At the SevenNet-l3i5 (machine-learned potential) level, BaSrZr2O6 [Pmm2] shows a mean atomic volume of 15.1 Å³/atom.
According to PBEsol, alpha-PbO2-type SnO2 [Pbcn] (remark: doubtful) has a mean atomic volume of 11.9 Å³/atom. In the lab, SnO2 (P42/mnm) shows a volume of 11.92 Å³/atom (diffraction).
According to PBE+D3(BJ), rhombohedral Bi₂Sb₂Se₃STe₂ [R3m] has a mean atomic volume of 28.4 Å³/atom.
According to PET-OMat-S (machine-learned potential), tetragonal ThPt₂Si₂ [I4/mmm] has a mean atomic volume of 18.1 Å³/atom.